Computed values

According to PBE0@PBE, Pb3S2Se (I4/mmm) has a theoretical band gap of 1.15 eV.
In the lab, InS (Pnnm) shows a highest zone-centre phonon of 317.6 cm⁻¹ (single crystal, 300 K, Raman scattering). According to r²SCAN+SOC, InS (I4/mcm) (remark: without LO-TO splitting) has a highest zone-center phonon of 339 cm-1.
At the r2SCAN level, ThCu4Al8 (I4/mmm) shows a density of states within about 0.4 eV of the Fermi level of 0.370 states/eV per atom, a shear modulus (Hill average) of 59.74 GPa, a Young's modulus (Hill average) of 152.7 GPa, an elastic constant C11 of 207.5 GPa, an elastic constant C12 of 67.79 GPa and an elastic constant C13 of 74.64 GPa.
Measurements on unstrained InAs (F-43m) find a Poisson's ratio of 0.3, a longitudinal speed of sound of 4.35 km/s, a transverse speed of sound of 2.35 km/s and a Debye temperature of 249 K (bulk value). According to PBEsol, InAs (P63mc) (on the lattice of InSb) (remark: doubtful) has an elastic constant C44 of 18.25 GPa, a Poisson's ratio (Hill average) of 0.071, a longitudinal speed of sound in a polycrystal of 3.109 km/s, a transverse speed of sound in a polycrystal of 2.113 km/s and an elastic Debye temperature of 210.5 K.
At the GFN1-xTB (tight binding) level, B2NP (P-6m2) (remark: doubtful: it relaxed to a cell whose proportions differ from the given one's by over 8%) shows an elastic constant C44 of 4.17 GPa and a Poisson's ratio (Hill average) of 0.420.
When Al0.5In0.5N (alloy, wurtzite, P63mc) is measured, the optical gap is 2.56 eV (film, sputtered on sapphire, degenerate n-type 10^20-10^21 cm-3, Burstein-Moss shifted). According to LDA, InAlN2 (Pna21) (+2% uniaxial strain along [010], other dimensions held) has a theoretical smallest direct gap of 1.616 eV.
In the lab, GeTe (R3m) shows a formation enthalpy of -7.8 kcal/mol, or -0.169 eV/atom (298 K). At the SCAN level, cubic GeTe (Fm-3m) shows a formation energy of -0.04 eV/atom.
At the PBEsol level, ScInN2 (R-3m) shows an electron effective mass of 0.70 m_e.
According to HSEsol, Tl2IBr (P4/mmm) has a theoretical smallest direct gap of 2.099 eV.
According to PET-OMAD-S (machine-learned potential), PbSi7C8 (R3m) has a lowest optical phonon at the zone centre (negative if imaginary) of 54.72 cm⁻¹.
According to PBE, AsNbO4 (Cmcm) (remark: without LO-TO splitting) has a highest zone-center phonon of 798 cm-1.
At the LDA (VWN) level, FeCoNi2 (R-3m) shows a magnetic moment of 1.30 μB/atom.
According to RPBE+D3, GeSiN2O (Cm) (-1.5% uniaxial strain along [100]) has a theoretical band gap of 3.57 eV.
At the PET-OMat-S (machine-learned potential) level, Ge5SiN8 (I-4) shows a lowest optical phonon at the zone centre (negative if imaginary) of 152.8 cm⁻¹.
According to r2SCAN, CrNbN2 (R-3m) (at 20 GPa) (remark: doubtful: it relaxed to a cell whose proportions differ from the given one's by over 8%) has a theoretical band gap of 0.00 eV.
According to revPBE, TaNbC2 (P-6m2) (+1.6% biaxial strain in the (0001) plane) has a density of states within about 0.2 eV of the Fermi level of 0.450 states/eV per atom, a mean Fermi velocity of 6.079 10⁵ m/s, an energy relative to the unstrained cell of 10.63 meV/atom and a mean in-plane stress, positive in tension of 7.827 GPa.
According to PBEsol, CdHgZnTe3 (Imm2) has a lattice constant a of 4.492 Å, a lattice constant b of 4.499 Å, a lattice constant c of 19.09 Å, a density of 6.551 g/cm³ and a mean distance to the nearest neighbour of 2.729 Å.
At the HSE03 level, Mg4As2O9 (P-3) (at 4 GPa) shows a theoretical smallest direct gap of 2.903 eV.
According to HSE06@PBE, CdZnSn4O10 (Amm2) (+2% biaxial strain in the (010) plane, other dimensions held) has a theoretical smallest direct gap of 2.347 eV.
According to PBE, a 2D sheet of FeVS2Te2 (remark: doubtful) has a work function of 4.11 eV.
At the CHGNet 0.3.0 (machine-learned potential) level, Ta4MnS8 (P63/mmc) (+2.4% biaxial strain in the (0001) plane) shows an energy relative to the unstrained cell of 9.806 meV/atom and a mean in-plane stress, positive in tension of 3.386 GPa.
According to PBE, InGaTe2 (I222) (+0.8% biaxial strain in the (001) plane) has a lattice constant a of 7.066 Å, a lattice constant b of 8.463 Å, a lattice constant c of 8.434 Å, a density of 5.792 g/cm³, a mean distance to the nearest neighbour of 2.920 Å and a shortest distance from Te to its first shell of neighbours of 2.696 Å.
At the PBE+D3(BJ) level, AlB3As4 (C2/m) shows a density of states within about 0.4 eV of the Fermi level of 0.097 states/eV per atom.
At the MACE-MPA-0+D3(BJ) (machine-learned potential) level, BiTe (P-3m1) (+4.5% shear strain between [0001] and [1-100]) shows an energy relative to the unstrained cell of 5.954 meV/atom and a shear stress of 1.246 GPa.
According to PBEsol, WVO4 (Cmmm) (spins alternating (001) planes) has a density of states within about 0.4 eV of the Fermi level of 0.562 states/eV per atom and a largest spin moment on one atom of 1.321 μB.
According to BLYP, L12-ordered AgAu3 (+0.5% biaxial strain in the (001) plane) has a density of states within about 0.2 eV of the Fermi level of 0.300 states/eV per atom, a mean Fermi velocity of 10.33 10⁵ m/s, an energy relative to the unstrained cell of 0.269 meV/atom and a mean in-plane stress, positive in tension of 0.374 GPa.
Measurements on unstrained Na2NiO2 (Cmc21) find a volume of 11.84 Å³/atom (diffraction). At the LDA level, Na2NiO2 (Immm) (+1% uniaxial strain along [100]) shows a volume of 11.7 Å³/atom.
At the r2SCAN level, Ga4NP2As (Amm2) (at 8 GPa) shows a density of states within about 0.2 eV of the Fermi level of 0.062 states/eV per atom.
At the PBE level, AuIn3PAs3 (Amm2) (on the lattice of GaIn3PAs3) shows a density of states within about 0.2 eV of the Fermi level of 0.373 states/eV per atom.
According to HSEsol, ZrSiC2 (P63mc) (+2.4% biaxial strain in the (0001) plane, other dimensions held) has a theoretical band gap of 1.60 eV.
According to r²SCAN+rVV10, antifluorite Mg2Ge (Fm-3m) (at 1.5 GPa) has a volume of 20.7 Å³/atom.
According to PBEsol, WZrSe3Te (P3m1) has a density of states within about 0.2 eV of the Fermi level of 0.272 states/eV per atom.